Simulation summary

SrMnSb₂ [P4/nmm, No. 129], (001) biaxial strain, ε = +1.5% by r²SCAN → largest spin moment on one atom 4.285 μB, energy relative to the unstrained cell 3.902 meV/atom, mean in-plane stress, positive in tension 1.443 GPa [experiment: unstrained SrMnSb2 (orthorhombic Pnma): ordered moment 4 μB (single crystal, for Mn, 80 K, single-crystal neutron diffraction)]
SrVF6 [C2/m], on the lattice of SrMoF6 by r²SCAN → largest spin moment on one atom 0.964 μB
CrBiO3 [Pm-3m] by LAK → largest spin moment on one atom 2.765 μB [experiment: CrBiO3 (C2/c): ordered moment 2.55 μB (for Cr, by neutron diffraction)]
ZnCoTe₂ [P4̄m2, No. 115] by HSE12s → largest spin moment on one atom 2.649 μB